First-principles data

LuVMo2 (P2/m, no. 10) by PBEsol => D_calc 10.49 g cm⁻³, mean nearest-neighbour distance 2.649 Å, unit-cell edge length a 2.846 Å, b lattice parameter 4.250 Å, c 5.544 Å, angle β between the conventional lattice vectors a and c 99.47 °
Sn3GeS4 (Cm) by r2SCAN (remark: doubtful: it includes the strain energy of another functional's geometry) => heat of formation -0.4 eV/atom
rutile TiO2 by PBEsol => mean high-frequency relative permittivity 7.953, orientationally averaged refractive index in the long-wavelength limit 2.820; vs measured: electronic permittivity 7.37 (rutile, weighted mean over directions), refractive index 2.903 (rutile, at 589 nm, higher of two principal indices)
SnSi (Pmma) by GFN1-xTB (tight binding) => mean atomic volume 27 Å³ per atom
L10 FePd (P4/mmm), spins alternating (110) planes by r2SCAN+rVV10 => largest on-site spin moment 3.114 μ_B; vs measured: FePd (P4/mmm): ordered moment 3.01 μB (for Fe, extrapolated from room temperature to 0 K, by neutron diffraction)
HfGeSi2O8 (Immm, no. 71), keeping the HfSnSi2O8 lattice by PBEsol+U => calculated Eg 1.7 eV
SnGeSe4 (P-3m1) by LDA => total density of states (TDOS) at EF 0.220 states/eV per atom
Ga4TeSe2S (R3m, no. 160), -2.25% axial strain along [11-20] at fixed cross-section by PBE+D3(BJ) => elastic strain energy 4.023 meV/atom, uniaxial stress σ (positive in tension) -2.187 GPa
Pb3SiS8 (R-3m, no. 166), +1.6% (0001) biaxial strain, out-of-plane dimension fixed by LDA => mean nearest-neighbour distance 2.462 Å, minimum distance from Pb to its nearest neighbors 2.682 Å, maximum distance from Pb to its first-shell neighbors 2.687 Å
Cd2SeTe (R-3m) by r2SCAN+rVV10 => mean atomic volume 25 Å³ per atom
Cd3Se2Te (P3m1, no. 156) by r2SCAN => heat of formation -0.7 eV/atom
TaNb2AsO10 (Amm2, no. 38) by r2SCAN (remark: without LO-TO splitting) => maximum zone-center phonon frequency (no LO-TO splitting) 1001 cm-1
CoRuGeSi (Pmn21) by MACE-MPA-0 (machine-learned potential) => heat of formation -0.4 eV/atom
SrTi2SnO6 (P4/mmm, no. 123) by PBEsol => heat of formation -2.8 eV/atom
alpha-Si3N4, -1.5% (11-20) biaxial strain, out-of-plane dimension fixed by HSE06@PBE => calculated Eg^dir 6.125 eV; vs measured: unstrained Si3N4 (P31c): optical gap 5.6 eV (powder, diffuse reflectance edge)
γ′-Fe3NiN by PET-OMat-S (machine-learned potential) => mean atomic volume 11 Å³ per atom